Simulation summary

Q: What does HISS give for manganese aluminium boride MAB phase (biaxially strained by -1.2% in the (100) plane)?
A: The theoretical band gap is 0.00 eV.
In experiments on unstrained Mn2AlB2 (Cmmm), the band gap is 0 eV (metallic, no gap).

Task: estimate the LDA result for CaGaSn (space group No. 194) (pressure: 3 GPa).
Answer: theoretical band gap 0.00 eV

Task: estimate the HSE06+D3 result for BiAsTe3 (space group No. 160).
Answer: theoretical band gap 0.62 eV

Q: What does HSE06 give for InGa4AlN6 (space group P3) (-1.5% uniaxial strain along [0001])?
A: The theoretical band gap is 3.05 eV.

Q: What does HSE06 give for CaMnCl6 (space group No. 148)?
A: The theoretical band gap is 2.11 eV.

Q: What does HSE06 give for IrPt2AgO6 (space group R3)?
A: The theoretical band gap is 0.66 eV.

Q: What does WC give for Y3SiN (space group No. 63)?
A: The theoretical band gap is 0.00 eV.

Q: What does HSE06 give for CoPd4Ni2Fe (space group P4mm)?
A: The theoretical band gap is 0.00 eV.

Q: What does HSE06 give for V3Se (space group No. 121) (uniaxial ε_[001] = +4.5%, ε⊥ = 0)?
A: The theoretical band gap is 0.00 eV.

Q: What does N12-SX give for BaZrTiO5 (space group No. 15) (using the BaZrGeO5 cell parameters)?
A: The theoretical band gap is 5.33 eV.

Q: What does GW (G0W0@HSE06) give for lithium aluminum diselenide (LiAlSe2) (space group No. 122)?
A: The theoretical band gap is 4.58 eV.
In the lab, LiAlSe2 (Pna21) shows a band gap of 3.6 eV (powder, optical band gap).

Task: estimate the PBE0-1/3 result for CsAlS2 (space group No. 15) (-1.5% strain applied along the [010] axis).
Answer: theoretical band gap 5.84 eV